Calculated properties

When Ag3Pt4 (I4/mmm) is calculated with vdW-DF-cx (remark: doubtful: it includes the strain energy of another functional's geometry), the formation energy per atom is 0.02 eV/atom.
When C2N5Nb4Ta3 (R3m) (at 12 gigapascals) is calculated with GGA-PBEsol, the average volume per atom is 10.3 Å³ per atom.
When Hg5Mg3S8 (R3m) is calculated with GGA-PBEsol, the average volume per atom is 24.3 Å³ per atom.
Experiment gives MoO3 (Pnma) a refractive index of 2.3. When MoO3 (P-421m) is calculated with TASK, the strong-absorption onset (α = 10 μm⁻¹) is 3.125 eV, the spectral reflectance at 589 nm is 19.34 %, the RI at 589 nm is 2.570, the absorption index k at 589 nm is 0.006, the RI at 193 nm is 1.356 and the absorption index k at 193 nm is 0.995.
When Au3Mo4O12 (Im-3) (biaxially strained by +2% in the (001) plane) is calculated with HSE06, the calculated bandgap energy is 0.00 eV.
We ran LDA on CoFeGa2Ir2Zr2 (P-4m2) and found that its net magnetic moment μ is 0.08 Bohr magnetons per atom.
When InGa4Al2As7 (R3m) is calculated with SevenNet-0 (machine-learned potential), the formation energy per atom is -0.37 eV/atom.
When Ni5U (F-43m) (biaxially strained by +3% in the (001) plane) is calculated with r2SCAN+SOC, the calculated bandgap energy is 0.00 eV.
When Be2P3SbSi2 (C2) (in the Be2Si2P3As lattice) is calculated with GGA-PBEsol, the calculated Eg^dir is 0.569 eV.
We ran r²SCAN on CdIn5Zn2 (I4/mmm) and found that its ρ is 7.448 g/cm³, its average nearest-neighbor distance is 3.167 Å, its cell length a is 6.427 Å, its lattice constant c is 8.822 Å and its In-site bond length averaged over the 14 nearest neighbours is 3.358 Å.
We ran GGA-PBEsol on V3Cr5 (P4/mmm) (+2% biaxial strain in the (110) plane) and found that its average volume per atom is 12.0 Å³ per atom.
When CNb2 (P-3m1) (biaxially strained by -1% in the (11-20) plane) is calculated with HSE06, the average volume per atom is 13.7 Å³ per atom.
We ran r2SCAN+D3(BJ) on As5GaSe6Te3 (P3m1) (biaxially strained by -3% in the (0001) plane) and found that its (0001) out-of-plane strain is 3.102 %.
When double perovskite AlH6K2Li is calculated with r²SCAN, the electron effective mass m* is 0.49 m_0.
When B2CoIrSc (I-4m2) is calculated with GGA-PBEsol, the electronic density of states near the Fermi level (within about 0.2 eV) is 0.503 states/eV per atom, the shear modulus (VRH average) is 125.4 GPa, the VRH Young's modulus is 316.1 GPa, the elastic constant C11 is 359.1 GPa, the elastic constant C12 is 165.3 GPa and the elastic constant C13 is 149.8 GPa.
We ran rev-vdW-DF2 on GeI6Mn2 (P-31m) (remark: doubtful) and found that its electron effective mass m* is 2.90 m_0.
When I2Yb (Pnnm) is calculated with EV93, the strong-absorption onset (α = 10 μm⁻¹) is 5.052 eV, the spectral reflectance at 589 nm is 11.29 %, the RI at 589 nm is 2.012, the absorption index k at 589 nm is 0.000, the RI at 193 nm is 2.389 and the absorption index k at 193 nm is 1.609.
When Mn2IrCo2PdGa2 (P-4m2) (at 2 GPa) is calculated with GGA-PBEsol, the spectral reflectance at 589 nm is 52.15 %, the RI at 589 nm is 3.477, the absorption index k at 589 nm is 3.004, the RI at 193 nm is 1.617 and the absorption index k at 193 nm is 1.780.
When F12FeGe2Mn3 (C2) is calculated with r2SCAN+rVV10, the average volume per atom is 13.6 Å³ per atom.
In experiments on NiO6Sb2 (tetragonal trirutile, P42/mnm), the band gap is 3.2 eV (powder, nanostructure, UV-vis absorption). We ran LDA on PbSb2O6-type NiO6Sb2 (at 4.5 gigapascals) and found that its calculated bandgap energy is 0.67 eV.
When F6TaTl (R-3) is calculated with HSE06 (remark: doubtful: it relaxed to a cell whose proportions differ from the given one's by over 8%), the formation energy per atom is -3.10 eV/atom.
When ScAgZnAl (F-43m) is calculated with mBEEF, the electronic density of states near the Fermi level (within about 0.2 eV) is 0.289 states/eV per atom and the mean Fermi speed is 8.403 10⁵ m/s.
We ran GGA-PBEsol on Ge2NiPdPt2 (P3m1) (-1.5% uniaxial deformation along [1-100]) and found that its electronic density of states near the Fermi level (within about 0.2 eV) is 0.389 states/eV per atom, its total energy per atom referenced to zero strain is 1.472 meV/atom and its uniaxial stress (tension positive) is -2.127 GPa.
We ran mBEEF on PdCrSe4 (P2/m) (spins alternating (010) planes) (remark: doubtful: it includes the strain energy of another functional's geometry) and found that its energy difference ΔE relative to the ferromagnetically initialised solution is 41.99 meV per Cr atom.
When CuSiY (P4/nmm) is calculated with AM05, the electronic density of states near the Fermi level (within about 0.2 eV) is 0.392 states/eV per atom.
When 1T-PdTe2 (sheared by +0.75% between the [0001] and [1-100] axes) is calculated with AM05 (remark: doubtful), the mean Fermi speed is 6.329 10⁵ m/s.
We ran PET-OMat-S (machine-learned potential) on CuGe4Se3Te2 (I4mm) (at 3 GPa) and found that its average volume per atom is 22.4 Å³ per atom.
We ran r²SCAN on CrNi2Rh (F222) (biaxially strained by -2.4% in the (001) plane) and found that its longest Cr bond length in the first coordination shell is 2.573 Å and its (001) out-of-plane strain is 2.436 %.
We ran GGA-PBEsol on AuO2Sb (P63/mmc) and found that its average volume per atom is 17.0 Å³ per atom.
When V6WMo (P4/mmm) is calculated with r²SCAN, the average volume per atom is 13.9 Å³ per atom.
We ran MACE-MPA-0 (machine-learned potential) on SrSnTeO6 (P312) and found that its elastic constant C44 is 32.10 GPa, its Hill-averaged Poisson ratio is 0.286, its speed of sound (longitudinal, polycrystalline) is 5.215 km s⁻¹, its transverse wave speed cT in a polycrystalline solid is 2.854 km s⁻¹ and its Debye temperature from elastic constants is 381.9 K.
When TaCu5 (Cmmm) (on the lattice of TaRh5) is calculated with GGA-PBEsol, the electronic density of states near the Fermi level (within about 0.2 eV) is 0.788 states/eV per atom.